[HSE06 hybrid DFT] Nb4FeIr3 [I4/mmm, No. 139]: average volume per atom = 15.3 Å³/atom
[OFR2] Ru3PtNiAl5 [P4mm, No. 99]: average volume per atom = 13.1 Å³/atom
[optB88-vdW] YCuSi [P4/nmm]: average volume per atom = 18.5 Å³/atom; vs observed: YCuSi (P63/mmc): volume = 18.49 Å³/atom (diffraction)
[r2SCAN meta-GGA] PbIrF6 [R-3, No. 148]: average volume per atom = 15.6 Å³/atom
[HSE06 hybrid DFT] CsHTe [P2_1/m, No. 11], at 1 GPa: average volume per atom = 33.7 Å³/atom
[DFT (PBEsol)] Ir5Pt3Ni2 [Cm], Cm order with 52% unlike pairs: average volume per atom = 13.7 Å³/atom
[r2SCAN meta-GGA] Ba2Ag4Sn3Pb [P-4m2]: average volume per atom = 27.4 Å³/atom
[r²SCAN+rVV10] nickel thiophosphate [C2/m, No. 12]: average volume per atom = 18.5 Å³/atom
[DFT (PBEsol)] SrN6 [P2_1/m, No. 11]: average volume per atom = 14.0 Å³/atom
[MACE-MPA-0 (machine-learned potential)] NaMgBiI6 [P312, No. 149]: average volume per atom = 41.8 Å³/atom
[HISS] Sc4Sb2AsP [P-3m1]: average volume per atom = 22.4 Å³/atom
[DFT (PBEsol)] Ni2Al3 [I4/mmm, No. 139], +2.4% strain applied along the [100] axis: average volume per atom = 12.5 Å³/atom
[DFT-LDA] C2N2Se3 [Pnma, No. 62], at 1 GPa: average volume per atom = 18.1 Å³/atom; vs observed: C2N2Se3 (Pnma) at ambient pressure: volume = 21.32 Å³/atom (125 K, diffraction)
[PET-OMat-S (machine-learned potential)] RhIn2 [Fm-3m]: average volume per atom = 21.8 Å³/atom
[DFT (PBEsol)] FePd8 [I4/mmm, No. 139]: average volume per atom = 14.3 Å³/atom
[SevenNet-0+D3(BJ) (machine-learned potential)] GaAl2S3 [C2/m, No. 12]: average volume per atom = 20.6 Å³/atom